When Zr2PS2 (P-3m1, No. 164) is calculated with rev-vdW-DF2, the theoretical bandgap is 0.00 eV.
We ran HSE06 on SnGeTeI2 (P3m1, No. 156) and found that its theoretical bandgap is 1.33 eV.
We ran r2SCAN on LiSiON (Pca21, No. 29) and found that its theoretical bandgap is 6.16 eV.
We ran r2SCAN on ZnKAsO4 (Cc, No. 9) and found that its theoretical bandgap is 3.81 eV.
We ran r²SCAN+D4 on Te6O11Cl2 (P21, No. 4) and found that its theoretical bandgap is 3.42 eV.
We ran HSE06 on defect chalcopyrite cadmium aluminum sulfide (I-4, No. 82) and found that its theoretical bandgap is 3.88 eV. Experiment gives it a band gap of 4.2 eV (tetragonal, approximate).
When W7Hg3As2S12 (P1, No. 1) is calculated with HSE06, the theoretical bandgap is 1.83 eV.
When La2NiCoO6 (R-3) is calculated with r²SCAN+U, the theoretical bandgap is 0.58 eV.
We ran HSE06 on aurous sulfide (Au2S) (Pn-3m, No. 224) and found that its theoretical bandgap is 2.97 eV.
When K3Na3(NO2)Br5 (P1) is calculated with HSE06, the theoretical bandgap is 4.66 eV.
We ran r²SCAN+rVV10 on Ta5Pb4Te2Se8 (R3m, No. 160) and found that its theoretical bandgap is 0.00 eV.
We ran GW (G₀W₀@r²SCAN) on BeNaP (P4/nmm, No. 129) (start: r²SCAN) and found that its theoretical bandgap is 2.71 eV.
When Bi3TlLi2F16 (P-4, No. 81) is calculated with G0W0 with spin-orbit coupling, the theoretical bandgap is 4.57 eV.
When BeZr3C3 (R3m, No. 160) is calculated with PBE, the theoretical bandgap is 0.00 eV.
We ran HSE06 on barium diazide (Ba(N3)2) (C2/m, No. 12) and found that its theoretical bandgap is 4.30 eV.
When CsBaP (F-43m) is calculated with r²SCAN+rVV10, the theoretical bandgap is 1.14 eV.
When Ag4SbSe4Br (I-4, No. 82) is calculated with r²SCAN+rVV10, the theoretical bandgap is 0.47 eV.
We ran G0W0 with spin-orbit coupling on Sn2SiSe4 (Pc, No. 7) and found that its theoretical bandgap is 1.94 eV.
When Na2PdC2 (P-3m1) is calculated with HSE06, the theoretical bandgap is 1.46 eV. As measured, it has a smallest direct gap of 2.09 eV (powder, diffuse reflectance).
When SnZnK (P63/mmc, No. 194) is calculated with r²SCAN+rVV10, the theoretical bandgap is 0.00 eV.
We ran r²SCAN+rVV10 on MnMgBr6 (R3, No. 146) and found that its theoretical bandgap is 0.98 eV.
When Y2BaSe4 (Pnma, No. 62) is calculated with r²SCAN+rVV10, the theoretical bandgap is 1.73 eV.
We ran HSE06 on HfNa2Se3 (R-3, No. 148) and found that its theoretical bandgap is 2.40 eV.
When CdLi4Sb2 (Pmn21, No. 31) is calculated with r²SCAN+rVV10, the theoretical bandgap is 1.15 eV.
We ran GW (G₀W₀@r²SCAN) on LiNbO2 (P63/mmc) (start: r²SCAN) and found that its theoretical bandgap is 2.43 eV.
We ran r²SCAN+rVV10 on MnSe (P63/mmc) and found that its theoretical bandgap is 1.17 eV. In the lab, MnSe (NaCl type, Fm-3m) shows a band gap of 2.5 eV.
When LiAc2O6P (P2/c, No. 13) is calculated with HSE06, the theoretical bandgap is 5.91 eV.
We ran HSE06 on sulfur(IV) chloride (SCl4) (Cmmm, No. 65) and found that its theoretical bandgap is 1.03 eV.
When TiCaN2 (Pmmn, No. 59) (start: r²SCAN) is calculated with GW (G₀W₀@r²SCAN), the theoretical bandgap is 1.98 eV.
We ran DD-r²SCANH with spin-orbit coupling on La3NS3 (Pnma, No. 62) and found that its theoretical bandgap is 2.50 eV.
When KAgC2N2 (P-31c, No. 163) is calculated with HSE06, the theoretical bandgap is 4.34 eV.
We ran r²SCAN+rVV10 on TaHg3OF5 (Cm, No. 8) and found that its theoretical bandgap is 0.00 eV.